First-principles data

C4H6N6O3 (C2/c), +2.4% biaxial (001) strain at constant perpendicular cell length; HISS; calculated band-gap energy 4.08 eV
Mg4Sn3GeP8 (P1); TPSSh; calculated band-gap energy 2.09 eV
CaInNO (Pca2_1), in the unit cell of CaGaNO; DFT (PBEsol); calculated band-gap energy 1.43 eV
fergusonite yttrium niobate (C2/c); r2SCANh; calculated band-gap energy 5.05 eV [expt.: band gap = 4.55 eV (monoclinic fergusonite, powder, UV-vis diffuse reflectance)]
CaCdAs (calcium cadmium arsenide) (C2/m); hybrid DFT (HSE06); calculated band-gap energy 1.15 eV
In2SnS (indium tin sulfide) (Cm); hybrid DFT (HSE06); calculated band-gap energy 0.00 eV
NbRhCu4 (F-43m); DFT (PBEsol); calculated band-gap energy 0.00 eV
Ge2BiSbTe5 (P1); HSEsol; calculated band-gap energy 0.25 eV
Ca10N4SeS3 (P1); DFT (PBEsol); calculated band-gap energy 1.40 eV
rock-salt sodium hydride; HSE06@PBE; calculated band-gap energy 4.85 eV
Pt7Ni (Fm-3m), -3% uniaxial strain along [111], other dimensions held; HSEsol; calculated band-gap energy 0.00 eV
Na2H11PO8 (Pmn2_1), uniaxial [100] strain of +1.5%; CAM-B3LYP; calculated band-gap energy 10.30 eV
Ba2Zn2Ge (C2/c), on the lattice of Ba2Zn2Sn; r2SCAN+SOC; calculated band-gap energy 0.00 eV
C7Br9N (Fdd2); rVV10; calculated band-gap energy 2.56 eV
LaPt3Ge (P4mm); PBEsol+SOC; calculated band-gap energy 0.00 eV
C18H8N4Se2 (C2/m), under 1 GPa; HISS; calculated band-gap energy 0.00 eV
Mn2CrGeS6 (R3); HISS; calculated band-gap energy 0.00 eV
Mn-Pd compound MnPd2 (Cmcm), in the unit cell of MnFe2; DFT (PBEsol); calculated band-gap energy 0.00 eV
Zr-Ga compound ZrGa6 (Fm-3m); hybrid DFT (HSE06); calculated band-gap energy 0.00 eV
Fe2PdMn6 (C2/m), +1.6% biaxial strain in the (001) plane; TM (remark: not the ground state; doubtful); calculated band-gap energy 0.00 eV
In4Ga2Se5S (P3m1), under 6 GPa; HSE06+D3; calculated band-gap energy 1.45 eV
V-W compound V4W (R-3m); DFT (PBEsol); calculated band-gap energy 0.00 eV
1T-titanium diselenide, +1.5% uniaxial deformation along [11-20], cell otherwise fixed; HSE06+D3(BJ); calculated band-gap energy 0.00 eV [expt.: unstrained TiSe2 (P-3m1): band gap = 0.07 eV]
CoRhNiAg (Cmm2), on the lattice of RuRhNiAg; optPBE-vdW; calculated band-gap energy 0.00 eV